formula; space group; case; method; remark; result; observed
AlGaSrTe₄; P4/nbm; -; DFT-r2SCAN; doubtful; "ε∞ (isotropic average) 7.293; zero-frequency electronic refractive index (directional average) 2.701"; -
half-Heusler GeIrTa; -; -; PET-OMat-S (machine-learned potential); -; mean atomic volume 18 A^3/atom; -
MgRhN; P42/mmc; -; HISS; -; mean atomic volume 13 A^3/atom; -
CuInSc; P6₃/mmc; -; DFT-PBEsol; -; lowest zone-center optical phonon frequency (negative if imaginary) 38.48 1/cm; -
LiLuPdSn; F4̄3m; in the LiLuNiSn lattice; DFT (LDA); -; lowest zone-center optical phonon frequency (negative if imaginary) 166.9 1/cm; -
W2SiC; Imm2; -; PET-MAD-S 1.6 (machine-learned potential); -; "G_Hill 157.7 GPa; E_VRH 396.1 GPa; Hill-averaged Poisson ratio 0.256; polycrystalline longitudinal elastic wave velocity vl 6.020 km/s; isotropic aggregate VS 3.447 km/s; Debye temperature ΘD from the average sound velocity 487.9 K"; -
BaCu2Sn; R-3m; -; DFT-r2SCAN; -; "300 K lattice-scattering resistivity in the basal plane 20.78 uOhm cm; phonon resistivity ρph parallel to c at T = 300 K 92.32 uOhm cm; electron-phonon coupling constant λ 0.462; electronic mean free path ℓ at 300 K 7.960 nm"; -
Ba₆Ca₃MgSr₂; Imm2; -; DFT-PBEsol; -; average distance from Mg to its 8 nearest neighbors 3.771 Å; -
Se₄Tl₃V; I4̄3m; -; DFT-HSE06; -; mean atomic volume 30 A^3/atom; -
Sr2Ge; Fm-3m; -; DFT-HSE06; -; effective mass of electrons 0.52 m₀; -
B3PSb2; P3m1; -; DFT-r2SCAN; -; "density 5.335 g/cm³; ⟨dNN⟩ 2.108 Å; lattice parameter a 3.557 Å; c 8.720 Å; mean distance d_avg of the 4 nearest atoms from the B site 2.180 Å"; -
vanadium phosphide; I4₁md; -; DFT-PBEsol; -; mean atomic volume 13 A^3/atom; VP (P63/mmc): volume 13.62 Å³/atom (diffraction)
LiPtTlZr; F4̄3m; -; DFT-HSE06; -; calculated min. direct gap 2.102 eV; -
Mo₃Pt₂Rh; P4/mmm; -; DFT-PBEsol; -; "N(E) within ~0.2 eV of EF 0.729 states/eV per atom; G_Hill 165.4 GPa; E_VRH 419.6 GPa; elastic constant C11 615.0 GPa; elastic constant C12 91.26 GPa; elastic constant C13 201.2 GPa"; -
AlNiRuTi; F4̄3m; -; DFT-r2SCAN; -; "density 7.366 g/cm³; ⟨dNN⟩ 2.580 Å; lattice parameter a 5.959 Å; mean distance d_avg of the 8 nearest atoms from the Ru site 2.580 Å"; -
AgCl₆Cs₂Ga; Fm3̄m; -; BEEF-vdW; -; enthalpy of formation -1.5 eV/atom; -
AuGaSe2; R-3m; on the lattice of AuAlSe2; DFT-HSE06; -; calculated band-gap energy 0.9 eV; -
K₂MgTe₂; Ibam; in the K₂CdTe₂ lattice; DFT-r2SCAN; -; calculated min. direct gap 3.077 eV; -
ordered BaS₀.₂₅Se₀.₇₅; Cmmm; biaxially strained by +2.4% in the (100) plane; DFT-PBEsol; -; mean atomic volume 35 A^3/atom; -
GaAl3P2Bi2; R3m; -1.5% biaxial strain in the (0001) plane; DFT-r2SCAN; -; lowest zone-center optical phonon frequency (negative if imaginary) 29.94 1/cm; -
Hf2SnS4Se2; P-3m1; +5.4% shear strain between [0001] and [1-100]; vdW-DF-cx; -; calculated min. direct gap 0.804 eV; -
Rb₂SnTe₄Zn; I4̄2m; -; PBE0; -; lowest zone-center optical phonon frequency (negative if imaginary) 46.22 1/cm; -
Al₄IrPt; C2/m; -; DFT-PBEsol; -; "polycrystalline longitudinal elastic wave velocity vl 5.449 km/s; isotropic aggregate VS 2.934 km/s; Debye temperature ΘD from the average sound velocity 402.0 K"; -
alpha-beryllium oxide; -; -; DFT-PBEsol; -; "elastic constant C44 136.9 GPa; Hill-averaged Poisson ratio 0.213; polycrystalline longitudinal elastic wave velocity vl 11.84 km/s; isotropic aggregate VS 7.149 km/s; Debye temperature ΘD from the average sound velocity 1237 K"; C44 148 GPa (bromellite), Poisson's ratio 0.26 (ceramic), longitudinal speed of sound 12.16 km/s (298 K), transverse speed of sound 7280 m/s (porosity 0.006), Debye temperature 1173 K (approximate)
NiRu₅; P4/mmm; -; r²SCAN+rVV10; -; calculated band-gap energy 0.0 eV; -
Ti2NbFe2Pd; I4/mmm; -; GAM; -; mean atomic volume 14 A^3/atom; -
ordered Ga₀.₈Al₀.₂As; Imm2; -; DFT-PBEsol; doubtful; static εr 15; -
Cs₂F₆Pb; P3̄m1; at 4.5 gigapascals; PET-MAD-S 1.6 (machine-learned potential); -; mean atomic volume 17 A^3/atom; -
ordered Sr₂Se₀.₅S₂.₅; Cm; -; DFT-r2SCAN; -; "lowest zone-center optical phonon frequency (negative if imaginary) 53.77 1/cm; ε∞ (isotropic average) 5.770; zero-frequency electronic refractive index (directional average) 2.402"; -
orthorhombic gadolinium scandate; -; +3% uniaxial deformation along [100]; DFT-PBEsol; without LO-TO splitting; highest Γ-point phonon frequency 639 1/cm; unstrained GdScO3 (Pnma): highest zone-centre phonon 669 cm⁻¹ (single crystal, polarized Raman scattering at room temperature)
Ru₃Sc₂Ta; P4/mmm; -; SCAN; doubtful: it includes the strain energy of another functional's geometry; enthalpy of formation -0.7 eV/atom; -
AgBaIn₂Zn; I4mm; -; r²SCAN+D3(BJ)+SOC; -; N(E) within ~0.2 eV of EF 0.487 states/eV per atom; -